DFT results

r2SCAN+rVV10 gives Cr₂BrCl₂F (Pm) a formation energy of -1.57 eV/atom. In the lab, PaAs2 (P4/nmm) shows a volume of 21.33 Å³/atom (diffraction). PBE predicts that PaAs₂ (protactinium arsenide) (P4/nmm) has a volume of 21.9 Å³/atom. r²SCAN predicts that IrTeSe (Pnma) has a magnetic moment of 0.00 μB/atom. vdW-DF-cx predicts that Hf₂Br₆Cl (C2/m) has a volume of 30.3 Å³/atom. r²SCAN gives NdNi₂As₂ (neodymium nickel arsenide) (P4/nmm) a density of 8.28 g/cm³, an energy above competing phases of -13 meV/atom and a states at Fermi level of 0.35 per eV per atom. DD-RSH-CAM predicts that NaAs₄O₆I (P6/mmm) has a calculated band gap by DD-RSH-CAM of 4.52 eV. Experimentally, HfS2 (P-3m1) has a density of 6.03 g/cm³. r2SCAN+D4 gives 1T-HfS₂ a density of 5.90 g/cm³ and an energy above competing phases of -90 meV/atom. r²SCAN predicts that NbRhSb (niobium rhodium antimonide) (Pnma) has a formation energy of -0.38 eV/atom. PBE gives the (101) surface of L10 PtZn (P4/mmm) a surface energy of 1.26 J/m2. r²SCAN gives half-Heusler NbIrGe a density of 11.08 g/cm³ and a cohesive energy of 6.54 eV/atom. HSE06 predicts that Ba2PtTiO6 (Fm-3m) has a calculated least direct gap of 2.48 eV. When Co2VGa (Fm-3m) is measured, the volume is 12.08 Å³/atom (diffraction). PBEsol gives Heusler Co₂VGa a volume of 11.5 Å³/atom. DD-r2SCANH predicts that Li2TiF6 (P42/mnm) has an excess of the least direct gap over the band gap by DD-r2SCANH of 0.00 eV. r²SCAN predicts that HoAuSi (P63mc) has a density of 10.68 g/cm³, an energy above competing phases of -18 meV/atom and a states at Fermi level of 0.39 per eV per atom. r2SCAN+rVV10 gives Cs₃MgBrCl₄ (I4/mcm) a density of 3.40 g/cm³, an energy above competing phases of 20 meV/atom and a cohesive energy of 3.47 eV/atom. r²SCAN predicts that NaWO₃ (sodium tungsten oxide) (Pm3̄m) has a formation energy of -2.29 eV/atom. HSE06, with the vacuum from r2SCAN+rVV10 predicts that the (01-12) surface of delafossite CuGaO2 (R-3m) has an ionisation energy by HSE06 of 5.80 eV and an electron affinity by HSE06 at the most stable face of 3.24 eV. VASP (LAK) gives a layer of GaIn₃PAs₃ on −1%-strained Ga₂AsSb, starting with the cation plane (remark: positive if it keeps its carrier in the second material) a valence band offset of 0.505 eV and a conduction band offset of -0.0687 eV. r²SCAN gives DyRhBi intermetallic (P6̄2m) (remark: 4f moments left out) a magnetic moment of 0.00 μB/atom. r2SCAN+rVV10 predicts that YCuOSe (P4/nmm) has a density of 6.36 g/cm³, an energy above competing phases of 10 meV/atom and a cohesive energy of 5.71 eV/atom. r2SCAN+rVV10 predicts that KLiO (Cmce) has a density of 2.21 g/cm³, an energy above competing phases of 209 meV/atom and a cohesive energy of 3.20 eV/atom. HSE06 gives CsScTe2 (P63/mmc) a calculated band gap of 1.57 eV. HSE06 predicts that Ba₂Cu₂O₃ (barium copper oxide) (C2/m) has a calculated band gap of 3.53 eV. band alignment in G0W0 (on r2SCAN's bands) gives a (112)-oriented surface of CrVO4-type TlPO₄ an ionisation energy by G0W0 of 9.23 eV and an electron affinity by G0W0 at the most stable face of 6.01 eV. Our DFT code (PBE) gives the −2.2%-strained heterostructure on GaN with the barrier sequence (AlN)_10(GaN)_1, a top contact of TiN and In incorporated in channel plane 4 (remark: planes in order from the GaN) a sheet density of 25.3 10¹²/cm², a mean barrier height of 1.88 eV, a least buckling of a nitride plane of 0.61 Å, a depth of the electron gas of 8.11 Å and a subband splitting of 1.17 eV. PBEsol gives F on Si(111) (remark: counted from the hydrogen-terminated face) an added surface stress of -0.379 N/m. In experiments on MgSiO3 (R-3), the density is 3.8 g/cm³ (akimotoite). r²SCAN gives akimotoite (MgSiO₃) a density of 3.81 g/cm³, an energy above competing phases of 109 meV/atom and a cohesive energy of 5.94 eV/atom. r²SCAN gives ZnMo2O7 (P21) a formation energy of -1.97 eV/atom. HSE with exact exchange tuned to Koopmans' condition for each design gives a hole carrier in MgO with applied lattice strains of +0.5% and 0% a self-trapping energy of 0.358 eV, a hopping barrier of 0.0932 eV, an optical depth of 1.75 eV and an energy left once the hole has gone of 0.000 eV. the free ion's multiplets gives Li₂CeP₂ (lithium cerium phosphide) (P3̄m1) a free f ion's effective moment at 300 K of 2.6 μB. r²SCAN predicts that Hf₄Ge₅Sb₃ (P4mm) has a formation energy of -0.46 eV/atom. r²SCAN predicts that LaTeS (Cmce) has a density of 5.41 g/cm³, an energy above competing phases of 14 meV/atom and a cohesive energy of 4.99 eV/atom.